DFT results

According to PBEsol, FeAu intermetallic [R-3m] (FM spin arrangement) has a lattice parameter along the a axis of 2.760 angstrom, a c of 13.23 angstrom, a mass density of 14.44 g/cm³ and an average nearest-neighbour interatomic distance of 2.720 angstrom.
At the r²SCAN level, ZrMoCN [R3m] shows a lattice parameter along the a axis of 3.183 angstrom, a c of 15.51 angstrom, a mass density of 7.806 g/cm³, an average nearest-neighbour interatomic distance of 2.213 angstrom, a minimum first-shell distance around Zr of 2.272 angstrom and a maximum distance from Zr to its first-shell neighbors of 2.272 angstrom.
At the HSE06+D3 level, CH$_7$N$_7$O$_4$ [Pc] (at 4.5 GPa) shows a lattice parameter along the a axis of 3.215 angstrom, a b-axis lattice constant of 6.948 angstrom, a c of 13.39 angstrom, a mass density of 2.030 g/cm³, an average nearest-neighbour interatomic distance of 1.111 angstrom and a minimum first-shell distance around N of 1.004 angstrom. In the lab, CH7N7O4 (Pc) shows a = 3.599 Å (single crystal, 293 K, single-crystal X-ray diffraction, on the paper's own axes).
According to HSE06, BaSrPbF$_6$ (barium strontium lead fluoride) [Imm2] (+2% [100] uniaxial strain) has a lattice parameter along the a axis of 4.327 angstrom, a b-axis lattice constant of 5.963 angstrom, a c of 12.60 angstrom, a mass density of 5.579 g/cm³, an average nearest-neighbour interatomic distance of 2.536 angstrom and a minimum first-shell distance around Sr of 2.514 angstrom.